Within hybrid DFT (HSE06), In2GaAl2P5 (Cm) is found to have a calculated widest gap near the Fermi level of 2.026 eV and a calculated gap between filled and empty levels of 2.026 eV.
Neutral Va_N (next to 2 Sc and 4 Y) in ScYN2 (C2/m) (32 atoms per supercell) was studied in DFT (PBE), where its calculated widest gap near the Fermi level equals 0.461 eV and its calculated gap between filled and empty levels equals 0.000 eV.
Neutral O_i in ordered WS1.5Se0.5 (P3m1) (36 atoms per supercell) was studied in GFN1-xTB (tight binding), where its calculated widest gap near the Fermi level equals 0.656 eV and its calculated gap between filled and empty levels equals 0.656 eV.
Within hybrid DFT (HSE06), neutral P_Sb in Al3PAsSb (Cm) (36 atoms per supercell) is found to have a calculated widest gap near the Fermi level of 1.631 eV and a calculated gap between filled and empty levels of 1.631 eV.
Neutral O_i in ordered W0.5Mo0.5O2 (P-6m2) (24 atoms per supercell) was studied in r²SCANh, where its calculated widest gap near the Fermi level equals 1.107 eV and its calculated gap between filled and empty levels equals 1.107 eV.
C_N (next to 2 Ge and 2 Si) in ordered Ge1.5Si1.5N4 (R-3m) (dopant: C, 12.5%) was studied in mBJ, where its calculated widest gap near the Fermi level equals 1.337 eV and its calculated gap between filled and empty levels equals 0.000 eV.
P_Se in ordered AlSe0.5S0.5 (P-6m2) (substituted fraction x = 1/18) was studied in HSE06@PBE, where its calculated widest gap near the Fermi level equals 1.072 eV, its calculated gap between filled and empty levels equals 0.498 eV, its net spin moment of the cell equals 1 μB and its largest spin moment on one atom equals 0.134 μB.
Within HSE03, neutral Va_Se (next to 3 Tl) in GaTlSSe (P3m1) (32 atoms per supercell) (remark: doubtful: the step to a band edge, which was taken from another method's bands, may not hold here) is found to have a calculated widest gap near the Fermi level of 0.497 eV and a calculated gap between filled and empty levels of 0.497 eV.
MoCaBa2O6 (I4/m) was studied in hybrid DFT (HSE06), where its calculated widest gap near the Fermi level equals 3.538 eV and its calculated gap between filled and empty levels equals 3.538 eV.
Neutral Va_Te (next to 6 Ge) in ScGe2SbTe5 (P3m1) (36 atoms per supercell) was studied in PBEsol0, where its calculated widest gap near the Fermi level equals 0.905 eV and its calculated gap between filled and empty levels equals 0.905 eV.
Within PBE+D3(BJ), ordered Mg0.5Hg0.5S (P-4m2) is found to have a calculated widest gap near the Fermi level of 1.083 eV and a calculated gap between filled and empty levels of 1.083 eV.
Within HSE06@PBE, N_O (site 2 of 4) in ordered K2.5Na0.5SbO4 (P2) (dopant: N, 6.25%) (remark: doubtful) is found to have a calculated widest gap near the Fermi level of 2.716 eV.
A neutral Sn-on-Pt antisite in SnPtS4 (Imma) (24-atom cell) was studied in HSE06@PBE, where its calculated widest gap near the Fermi level equals 1.622 eV and its calculated gap between filled and empty levels equals 1.622 eV.
A neutral Hg-on-Cd antisite in Cs4HgCdTe2 (R-3m) (under -2% of biaxial strain in the (0001) plane ({111} on the underlying cubic axes), 32-atom cell) was studied in hybrid DFT (HSE06), where its calculated widest gap near the Fermi level equals 2.276 eV and its calculated gap between filled and empty levels equals 2.276 eV.
spinel Cr2MgO4 was studied in DFT (r2SCAN) (remark: not the ground state), where its calculated widest gap near the Fermi level equals 2.139 eV and its calculated gap between filled and empty levels equals 2.139 eV. In the lab, Cr2MgO4 (Fd-3m) shows a band gap of 3.47 eV (nanostructure, UV-vis absorbance).
Within DFT (PBE), neutral Va_Li (site 2 of 2) in ordered LiTa0.5Nb0.5O3 (R3) (40 atoms per supercell) is found to have a calculated widest gap near the Fermi level of 3.455 eV and a calculated gap between filled and empty levels of 0.000 eV.
LiC (Immm) was studied in PW91, where its calculated widest gap near the Fermi level equals 3.265 eV and its calculated gap between filled and empty levels equals 3.265 eV.
Within rSCAN, Al6PAs5 (Cm) is found to have a calculated widest gap near the Fermi level of 1.719 eV and a calculated gap between filled and empty levels of 1.719 eV.
Within DFT (PBEsol), Mg_Li (site 1 of 2) in ZrLi2TeO6 (R3) (substituted fraction x = 1/8) is found to have a calculated widest gap near the Fermi level of 2.218 eV and a calculated gap between filled and empty levels of 0.000 eV. In the lab, undoped ZrLi2TeO6 (R3) shows a band gap of 4.08 eV.
Mn substituting for Mg (next to 2 Se and 2 Te) in Mg3SeTe2 (I-4m2) (16.7% Mn) was studied in DFT (PBE), where its calculated widest gap near the Fermi level equals 1.650 eV and its calculated gap between filled and empty levels equals 1.650 eV.
Within hybrid DFT (HSE06), neutral Va_Al (site 6 of 9) in Al12As9SbP2 (Pm) (24 atoms per supercell) is found to have a calculated widest gap near the Fermi level of 1.374 eV and a calculated gap between filled and empty levels of 0.000 eV.
Within HSE06@PBE, Sb_Ge (site 2 of 4) in Si2GeN4 (P1) (substituted fraction x = 1/4) is found to have a calculated widest gap near the Fermi level of 2.353 eV, a calculated gap between filled and empty levels of 1.169 eV, a net spin moment of the cell of 0.999 μB and a largest spin moment on one atom of 0.184 μB.
ZnMg2O3 (P2_1/m) was studied in PBE0@PBE, where its calculated widest gap near the Fermi level equals 5.704 eV and its calculated gap between filled and empty levels equals 5.704 eV.
Neutral Se_S (site 3 of 3) in Pb6S5Se (P2/m) (24 atoms per supercell) was studied in DFT (r2SCAN), where its calculated widest gap near the Fermi level equals 0.643 eV and its calculated gap between filled and empty levels equals 0.643 eV.